Computed values

As measured, V3Si (Pm-3n) has a formation enthalpy of -0.39 eV/atom (298 K). We ran SevenNet-0 (machine-learned potential) on A15 V3Si in Pm-3n and found that its ΔH_f is -0.47 eV/atom. Experiment gives Ca3NSb (Pm-3m) a volume of 22.87 Å³/atom (diffraction). We ran PBE+D3 on cubic antiperovskite Ca₃NSb and found that its average volume per atom is 22.4 A^3/atom. In the lab, GeSe (Pnma) shows a volume of 22.91 Å³/atom (diffraction). We ran LDA on rhombohedral GeSe and found that its average volume per atom is 21.3 A^3/atom. We ran PET-OMAD-S (machine-learned potential) on tetragonal Ga₂YN₃ in I4̄m2 (remark: without LO-TO splitting) and found that its highest optical phonon frequency at Γ is 637 cm-1. We ran PET-MAD-S 1.6 (machine-learned potential) on tetragonal HfSiC₂ in P4̄m2 and found that its average volume per atom is 12.9 A^3/atom. We ran PBE on trigonal WMoC in P3m1 (lattice fixed to that of HfMoC) and found that its computed E_gap is 0.00 eV. We ran r²SCAN on trigonal ScInN₂ in P3m1 and found that its average volume per atom is 14.9 A^3/atom. We ran HSE06@PBE on vacancy-ordered double perovskite Rb₂TeBr₆ in Fm3̄m and found that its computed E_g (direct) is 2.825 eV.